DFT results

LDA predicts that In4AlN5 [Imm2] (+2.4% uniaxial strain along [010], other dimensions held) has a computed electronic band gap of 0.00 eV.

GGA-PBEsol predicts that CsK2Tl2H5 [C2/m] has a computed electronic band gap of 0.00 eV.

HSE predicts that tetragonal CdP2Si [#122] has a computed electronic band gap of 2.03 eV. As measured, CdP2Si (I-42d) has a band gap of 2.2 eV (chalcopyrite, 298 K).

LDA gives CaF2 [P42/mnm] a computed electronic band gap of 6.67 eV. In the lab, CaF2 (Fm-3m) shows a band gap of 12.0 eV (298 K).

HSE gives W7Ag [C2/m] a computed electronic band gap of 0.00 eV.

HSE06+D3 gives orthorhombic CsH2I [#59] a computed electronic band gap of 5.52 eV.

HSEsol gives tetragonal AgBaGaGe2 [#119] a computed electronic band gap of 0.00 eV.

MVS gives Mo3Se3S2Te [P1] (on the lattice of Hf3Se3S2Te) a computed electronic band gap of 0.52 eV.

r²SCAN predicts that tetragonal Ca2CdNSb [#123] (at the lattice parameters of Ca2ZnNSb) has a computed electronic band gap of 0.00 eV.

r²SCAN gives trigonal ordered Mg0.125Zn0.875O [#156] ((0001) in-plane biaxial strain of +1.5%) a computed electronic band gap of 1.55 eV.

optPBE-vdW predicts that tetragonal NbO [#129] has a computed electronic band gap of 0.00 eV. In the lab, NbO (NaCl type, Pm-3m) shows a band gap of 0 eV (a metal, no gap).

PBEsol+DMFT gives orthorhombic Co2Mo [#71] ((001) in-plane biaxial strain of +2%) a computed electronic band gap of 0.00 eV.

HSE predicts that trigonal Al3NP2 [#156] (under 5 GPa) has a computed electronic band gap of 0.96 eV.

HSE gives cubic BN [#216] a computed electronic band gap of 5.80 eV. In the lab, it shows a band gap of 6.4 eV (zincblende, 300 K, indirect).

r2SCAN-L predicts that orthorhombic CaGeSiZn2 [#63] has a computed electronic band gap of 0.00 eV.

HSE gives Ir2PtAl4 [R-3m] a computed electronic band gap of 0.00 eV.

HSE06+D3 predicts that tetragonal CHN (under 1.5 GPa) has a computed electronic band gap of 8.07 eV.

HSE03 predicts that tetragonal AsNbSi [#129] ((110) in-plane biaxial strain of -1%) has a computed electronic band gap of 0.00 eV. In experiments on unstrained AsNbSi (P4/nmm), the band gap is 0 eV (a metal, no gap).

WC predicts that monoclinic As2BaMgSr [#8] has a computed electronic band gap of 0.87 eV.

HSE12s gives tetragonal AuTi3 [#123] a computed electronic band gap of 0.00 eV. Experimentally, AuTi3 (A15, Pm-3n) has a band gap of 0 eV (a metal, no gap).

HSE predicts that tetragonal Ba4C2CuNaO10 [#121] (under 12 GPa) has a computed electronic band gap of 3.04 eV.

PBE0 gives trigonal Ga3InP3Sb [#156] (under 2 GPa) a computed electronic band gap of 0.99 eV.

LDA gives tetragonal Sc2Se [#129] (at the lattice parameters of Sc2S) a computed electronic band gap of 0.00 eV.

v2-sregTM predicts that tetragonal Hf3Nb5Ru4 [#139] (+2% [001] uniaxial strain, lateral dimensions fixed) has a computed electronic band gap of 0.00 eV.